Calculated properties

## AgZn₂AlTe₄ (space group I4̄2m)
r²SCAN results
formation enthalpy: -0.50 eV/atom

## TiSnO₃(112̄0) (space group R3m)
r²SCAN results
E_vac − E_VBM: 4.61 eV

## Ba₂CuO(PO₄) (space group Pbcm)
r²SCAN results
shear modulus: 26 GPa
modulus of elasticity in tension: 68 GPa

## Ba₆La₃Cu₆Ta₃O₂₅ (space group Pmm2)
r²SCAN results
weight fraction released as O₂ in the first step: 0.6 %

## In3GaP4 (space group P-4m2), (114) surface
r2SCAN+rVV10 results
E_surf: 0.86 J/m^2

## Na₆Ba₃Zr₂₆N₃₉ (space group P1)
r²SCAN results
total magnetic moment per atom: 0.00 μB per atom

## CsB₃C₂N₂ (space group P6̄)
r²SCAN results
total magnetic moment per atom: 0.00 μB per atom

## ordered ZnTe₀.₅S₀.₅ (space group I4̄2d)
r2SCAN+rVV10 results
density ρ: 5.16 g/cm3
E_hull (compound itself excluded from the hull): 37 meV atom⁻¹
cohesive energy Ec: 2.95 eV/atom

## Na₂AcF₅ (space group Cmcm)
PBE0 results
total magnetic moment per atom: 0.00 μB per atom

## DyHf₁₅C₁₆ (space group Im3̄m)
r²SCAN results
incompressibility: 237 GPa

## Sc₂CoRhGe₂(101̄) (space group P2₁/m)
r²SCAN results
E_surf: 1.45 J/m^2

## Cs₆RbSiAs₇S₁₅ (space group P1)
HSE06 results
calculated min. direct gap: 2.56 eV

## LiZnIn7Te8 (space group R3m)
r2SCAN+rVV10 results
density ρ: 5.53 g/cm3
E_hull (compound itself excluded from the hull): 22 meV atom⁻¹
cohesive energy Ec: 2.94 eV/atom

## Ru3Rh2ZnSi4 (space group C2/m)
r²SCAN results
total magnetic moment per atom: 0.00 μB per atom

## Ti₃₁N₃₈ (space group P4̄m2)
r²SCAN results
density ρ: 4.25 g/cm3
E_hull (compound itself excluded from the hull): 115 meV atom⁻¹
cohesive energy Ec: 6.41 eV/atom
total DOS at the Fermi energy: 0.31 per eV per atom

## InBAs₂ (space group I4̄2d), neutral indium monovacancy (V_In), In-rich
r2SCAN+rVV10 results
defect formation energy: 3.06 eV

## TiMn₂Co₄Sb₃ (space group I4̄m2)
r2SCAN, harmonic results
r2SCAN wavenumber of the lowest Γ-point optical phonon (negative when imaginary): 91 cm^-1
frequency of the top phonon branch at Γ at the r2SCAN level, ignoring LO-TO splitting: 276 cm^-1
r2SCAN frequency of the softest cell-doubling mode (imaginary shown as negative): 50 cm^-1
wavenumber of the largest imaginary mode at the r²SCAN level (written as negative, 0 if absent): 0 cm^-1
upper limit of the r2SCAN phonon spectrum: 279 cm^-1
average phonon frequency (r2SCAN): 191 cm^-1

## CaGeO₃ (calcium metagermanate) (space group C2/c)
HSE06 results
calculated electronic band gap: 4.95 eV

## Rb2Pd3S4 (space group Fmmm)
r²SCAN results
atomic volume: 25.0 Å3/atom

## HgIn15O24 (space group P-1)
r²SCAN results
calculated min. direct gap: 0.49 eV

## Fe₅Ge (space group P3̄m1)
r²SCAN results
total magnetic moment per atom: 2.15 μB per atom

## MoInB (space group Cmmm)
r²SCAN results
atomic volume: 14.9 Å3/atom

## TaVO₅ (space group Pnma)
r²SCAN results
atomic volume: 16.4 Å3/atom
lab value: volume 16.19 Å³/atom (diffraction)

## HfTaTc₂ (space group Fm3̄m)
r²SCAN results
atomic volume: 16.5 Å3/atom

## Mg₄Zn₂As₂Te₃ (space group I4̄m2)
r2SCAN+rVV10 results
atomic volume: 27.5 Å3/atom

## Ir₄SnSb₃(103) (space group Pmmn)
r²SCAN results
E_surf: 1.23 J/m^2

## BiNb₇Mo₄O₃₂(201) (space group P1)
r²SCAN results
remark: may be polar
E_surf: 0.71 J/m^2

## GdCu₈Mg₃VSi₃Te₄Se₁₂ (space group Pm)
r²SCAN results
remark: the magnetic order is undecided
total magnetic moment per atom: 0.28 μB per atom

## ScZr₂Ru₄Bi (space group I4/mmm)
r2SCAN+rVV10 results
incompressibility: 191 GPa

## NaTlAs₄O₁₂ (space group C2/m)
G₀W₀@r2SCAN results
calculated G0W0 band gap: 3.68 eV

## Ti₄Si₂N₃(0001) (space group P6₃/mmc), slab: large
RPBE results
*CO adsorption energy ΔE from RPBE: -0.65 eV

## Dy₁₁Y₅O₂₄ (space group P1)
r²SCAN results
atomic volume: 14.9 Å3/atom